Calculated properties

crystal & symmetry & case & observed & method & calculated E$_g$ (direct) [eV] \\
\hline
Ga$_5$InN$_6$ & P$\bar{3}$m1 & - & - & hybrid DFT (HSE06) & 2.150 \\
ordered Ba$_{0.5}$Sr$_{0.5}$HfO$_3$ & P4/mmm & P = 12 GPa & - & HSE06@PBE & 5.732 \\
boron arsenate (BAsO$_4$) & P3$_1$21 & using the BPO$_4$ cell parameters & - & HSE06@PBE & 6.904 \\
CsAu$_3$SbCl & P3m1 & - & - & DFT-PBEsol & 0.844 \\
aluminum thiophosphate (AlPS$_4$) & I222 & - & - & DFT (r2SCAN) & 3.049 \\
In2Ga2AlN5 & R-3m & - & - & DFT-PBEsol & 1.286 \\
α-germanium selenide & Pnma & - & smallest direct gap 1.15 eV (single crystal, room-temperature absorption) & rev-vdW-DF2 & 0.884 \\
Li6Hf2O7 & C2/c & -3% biaxial strain in the (001) plane & - & HSE06@PBE & 5.967 \\
LaLuO$_2$S & P3m1 & +1.5% equibiaxial strain in (0001) & - & PBE0@PBE & 4.963 \\
lead chloride (PbCl$_2$) & Fm$\bar{3}$m & uniaxial strain ∥ [110]: -1.5% & PbCl2 (Pnma): band gap 4.86 eV (probably a direct gap, at an unstated temperature, from optical spectra, on microcrystals embedded in NaCl) & GW (G₀W₀@PBEsol) & 5.041 \\
Ba$_2$TiSnO$_6$ & P4mm & +2% equibiaxial strain in (001), other strain components zero & - & DFT-PBE & 2.343 \\
tetragonal lead titanate & P4mm & uniaxial strain ∥ [100]: +3% & - & GW (G₀W₀@PBEsol) & 4.561 \\
Lu2Sc2InGa2N7 & Imm2 & - & - & DFT-PBEsol & 0.998 \\
wurtzite SiGe & P63mc & -3% uniaxial strain along [11-20] & - & GW (G₀W₀@PBE) & 0.790 \\
Mg$_2$TiGeO$_6$ & R3 & using the Mg$_2$SnGeO$_6$ cell parameters & - & hybrid DFT (HSE06) & 4.643 \\
TiSi$_4$C$_5$ & R3m & - & - & DFT-PBE & 1.256 \\